DFT results

crystal, space group, experiment, functional, atomic volume [Å³/atom]
KAl2S2I3, P-1, -, PBE, 49.1
Y2Mg7S10, C2/m, -, HSE06, 19.6
NaBa4Sb3O12, Im-3m, "volume 14.18 Å³/atom (298 K, diffraction)", r²SCAN, 14.3
Ti2MnCu, P4/nmm, -, r²SCAN, 13.7